First-principles data

Calculations on Ag in Fm3̄m (+1.5% shear strain between [001] and [110]) with DFT (PBE) yield an average vF of 13.90 10⁵ m/s, a direction-averaged Drude plasma frequency of 8.976 eV, a ⟨ρλ⟩ (orientational average) of 8.717 10⁻¹⁶ Ω m² and a tangential stress of 0.262 GPa. As measured, unstrained Ag (Fm-3m) has a plasma energy of 9.17 eV (Drude fit to measured dielectric function).

Calculations on LuAg₂ in I4/mmm with DFT (PBE) yield a lowest optical phonon frequency at Γ (imaginary shown as negative) of 108.4 1/cm.

With DFT (PBEsol), we obtain for L12 PdCu3 in Pm-3m a Voigt-Reuss-Hill Poisson ratio ν_VRH of 0.351, a vL (polycrystal) of 5.014 km/s, a polycrystalline shear wave velocity of 2.404 km/s and a ΘD (elastic) of 349.3 K. Experimentally, PdCu3 (disordered fcc (A1), Fm-3m) has a Debye temperature of 323 K (calorimetric).

Calculations on Cu₃SbTe₄ in P4̄3m with DFT (PBEsol) yield a density of states N(E) averaged over approximately EF ± 0.2 eV of 0.539 states/eV per atom, a Hill shear modulus of 21.81 GPa, a VRH Young's modulus of 57.55 GPa, a C11 of 79.51 GPa, a C12 of 39.81 GPa and a C44 of 23.23 GPa.

With DFT (PBEsol), we obtain for HfNbC2 in P-3m1 a ΘD (elastic) of 563.0 K.

Calculations on AlBNAs in R3m with DFT (PBEsol) yield a K0 of 153 GPa.

Calculations on SrMg₂N₂ in P3̄m1 (+1.6% uniaxial strain along [11-20], other dimensions held) with DFT (PBEsol) yield an energy difference ΔE with respect to the unstrained lattice of 2.096 meV/atom and a uniaxial stress (+ tensile, − compressive) of 3.012 GPa.

With PET-OMat-S (machine-learned potential), we obtain for TiTaVC₃ in I4mm an atomic volume of 10.2 Å³/atom.

With WC, we obtain for wurtzite ZnO an electron band mass of 0.15 mₑ. In the lab, ZnO (P63mc) shows an electron mass of 0.27 m_e (mean value).

With GLLB-SC, we obtain for fluorite CdF₂ in Fm3̄m (at 2.5 GPa) an electron band mass of 0.47 mₑ. Experimentally, CdF2 (Fm-3m) at ambient pressure has an electron mass of 0.4 m_e.

Calculations on Ca4S3O in Pm-3m with PET-MAD-S 1.6 (machine-learned potential) yield an atomic volume of 21.3 Å³/atom.

Calculations on AgAl₃ in P4/mmm with DFT (PBE) yield a density of states N(E) averaged over approximately EF ± 0.2 eV of 0.366 states/eV per atom.

Calculations on GaBSb₂ in P4̄m2 with DFT (PBEsol) yield a density of 5.888 g/cm^3, an average nearest-neighbor distance of 2.405 Å, an a of 3.975 Å, a lattice constant c of 5.784 Å and an average distance from the B site to its 4 nearest neighbors of 2.346 Å.

Calculations on WVC₂ in P3̄m1 with r2SCAN meta-GGA yield a C13 of 263.1 GPa, a C33 of 670.2 GPa, a C44 of 252.9 GPa, a direction-averaged Drude plasma frequency of 5.016 eV, a free-carrier plasma energy in the ab plane of 5.044 eV and a c-axis Drude plasma frequency of 4.959 eV.

Calculations on Nowotny–Juza LiZnP with PET-OMAD-S (machine-learned potential) yield a K0 of 68 GPa.

With DFT (PBEsol), we obtain for full-Heusler LiIrGa₂ (at 12 GPa) (remark: without LO-TO splitting) a maximum zone-center phonon frequency (no LO-TO splitting) of 427 1/cm.

Calculations on L1₁-ordered PtCu (+2% biaxial strain in the (0001) plane) with DFT (PBEsol) (remark: without LO-TO splitting) yield a maximum zone-center phonon frequency (no LO-TO splitting) of 248 1/cm.

Calculations on InGaAlP₃ in P3m1 (+1.6% uniaxial strain along [0001]) with DFT (PBEsol) yield an a of 3.938 Å, a lattice constant c of 9.879 Å, a density of 3.810 g/cm^3, an average nearest-neighbor distance of 2.401 Å, a minimum first-shell distance around Ga of 2.384 Å and a longest Ga bond length in the first coordination shell of 2.403 Å.

With PET-OMat-S+D3(BJ) (machine-learned potential), we obtain for zinc-blende CdSe a lattice thermal conductivity at 300 K, averaged over x, y and z of 8.767 W/(m K) and a Tr(κL)/3 at 300 K with zero isotopic mass variance of 9.083 W/(m K). When CdSe (wurtzite, P63mc) is measured, the thermal conductivity is 6.2 W/(m K) (single crystal).

Calculations on ScAlN₂ in P3m1 with GW (G0W0@PBEsol) yield a theoretical smallest valence-to-conduction band gap at the same k-point of 4.550 eV.

Calculations on MgCu2-type ZrW₂ with DFT (PBEsol) yield an a of 7.579 Å, a density of 14.01 g/cm^3, an average nearest-neighbor distance of 2.834 Å, a minimum first-shell distance around W of 2.679 Å and a longest W bond length in the first coordination shell of 2.679 Å. Experiment gives ZrW2 (Fd-3m) a = 7.621 Å (C15) and a density of 14.31 g/cm³ (Cu2Mg type).

Calculations on ZB InP with DFT (PBEsol) yield an electron band mass of 0.05 mₑ. Measurements on it find an electron mass of 0.079 m_e.

Calculations on ScGaN2 in P3m1 with B3LYP yield a theoretical bandgap energy of 3.89 eV.

Calculations on LaAuGe in P6₃mc with r2SCAN meta-GGA yield an a of 4.490 Å, a lattice constant c of 8.216 Å, a density of 9.457 g/cm^3 and an average nearest-neighbor distance of 2.804 Å. In the lab, it shows a = 4.462, c = 8.161 Å (diffraction).

With DFT (PBEsol), we obtain for GaB₂N₂P in P3m1 (remark: doubtful) an average electronic part of the relative permittivity of 7.197 and a long-wavelength index of refraction (isotropic average) of 2.683.

With PBEsol on HSE06 bands + SOC, we obtain for wurtzite BP (+2.4% biaxial strain in the (11-20) plane) a component of the hole mobility tensor normal to the strained plane at 300 K of 5868 cm2/V·s. Measurements on unstrained BP (zincblende, F-43m) find a hole mobility of 500 cm²/(V s) (300 K, heavy holes).

Calculations on fcc Pd with DFT (PBE) (remark: doubtful) yield a density of states N(E) averaged over approximately EF ± 0.4 eV of 1.615 states/eV per atom.

With PET-OMat-S (machine-learned potential), we obtain for w-BN in P63mc (-2% biaxial strain in the (10-10) plane) an energy difference ΔE with respect to the unstrained lattice of 15.50 meV/atom and an avg. in-plane stress (+ = tension) of -21.76 GPa.

Calculations on diamond cubic Si (at 2 GPa) with DFT (PBEsol) yield an atomic volume of 19.6 Å³/atom. As measured, Si (Fd-3m) at ambient pressure has a volume of 20.02 Å³/atom (298 K, diffraction).

Calculations on Zr2N2S in P-3m1 with r2SCAN+rVV10 yield a theoretical bandgap energy of 0.88 eV. Experiment gives Zr2N2S (P63/mmc) an optical gap of 2.9 eV (film, nanostructure, 99 nm, ellipsometry).

With PET-OMAD-S (machine-learned potential), we obtain for TiOS in P213 a Hill shear modulus of 55.51 GPa, a VRH Young's modulus of 148.4 GPa, a C11 of 234.3 GPa, a C12 of 109.4 GPa, a C44 of 51.31 GPa and a Voigt-Reuss-Hill Poisson ratio ν_VRH of 0.336.

Calculations on Li₂AlZn in Pmma (2 + 2 superlattice) with DFT (PBEsol) yield an average distance between Zn and its 8 nearest neighbours of 2.640 Å.